C1 Mo1 N1 Ti1 [R3m, no. 160] / r²SCAN / mean atomic volume: 10.0 Å³/atom
F2 O1 Sn2 [C2/m, no. 12] / PBE0 / calculated E_g (direct): 4.157 eV
Co1 Mo2 [Fm-3m, no. 225] / GGA-PBEsol / heat of formation: 0.65 eV atom⁻¹
Mn2 Mo1 O7 Si1 [Cm, no. 8] / PET-OMat-S (machine-learned potential) (remark: without LO-TO splitting) / ω_max(Γ): 921 cm⁻¹
HgTe (mercury telluride) [P3221, no. 154], -0.75% uniaxial strain along [1-100] / GGA-PBEsol / mean atomic volume: 29.8 Å³/atom; vs experimental value: unstrained HgTe (F-43m): volume = 33.85 Å³/atom (diffraction)
Pb1 Pt1 [P63/mmc, no. 194], -1% biaxial strain in the (10-10) plane / PET-MAD-S 1.6 (machine-learned potential) / mean atomic volume: 22.3 Å³/atom; vs experimental value: unstrained Pb1 Pt1 (P63/mmc): volume = 21.49 Å³/atom (diffraction)
As2 Pb1 Si1 [R3m, no. 160], +1.5% biaxial strain in the (0001) plane / LDA / lowest zone-centre optic mode frequency (negative when imaginary): 46.08 cm⁻¹
Hf2ZrSSe5 [P3m1], +1.5% biaxial strain in the (0001) plane, other dimensions held / HSE06@PBE / calculated bandgap energy: 1.23 eV
Ba2ZrTiO6 [P4mm], started as Cm / rigid-ion Morse (force field) (remark: doubtful) / mean atomic volume: 13.8 Å³/atom
Zn4S3Se [P3m1] / GGA-PBEsol (remark: without LO-TO splitting) / ω_max(Γ): 335 cm⁻¹
As1 Mn1 V1 [P4/nmm, no. 129] / MS2 / density of states within about 0.2 eV of the Fermi energy: 0.791 states/eV per atom / spin polarization near E_F: 9.58 % / highest spin moment of any atom: 3.170 μ_B
GaAl3S6 [R3] / HSE06+D3(BJ) / calculated bandgap energy: 2.79 eV
Zr2Fe3Ga [P63/mmc] / GGA-PBE / density of states within about 0.4 eV of the Fermi energy: 0.720 states/eV per atom / spin polarization near E_F: -0.87 % / highest spin moment of any atom: 1.617 μ_B
AlSb (aluminum antimonide) [R-3m, no. 166], at 2 GPa / r²SCAN / lowest zone-centre optic mode frequency (negative when imaginary): 62.49 cm⁻¹
S6 Ti1 Zr2, freestanding sheet, +2.4% uniaxial strain in its plane, at right angles to a shortest lattice vector, other dimensions held / GGA-PBE / ionization potential: 6.20 eV
Al1 B1 N1 Sb1 [P-6m2, no. 187] / LDA (remark: without LO-TO splitting) / ω_max(Γ): 951 cm⁻¹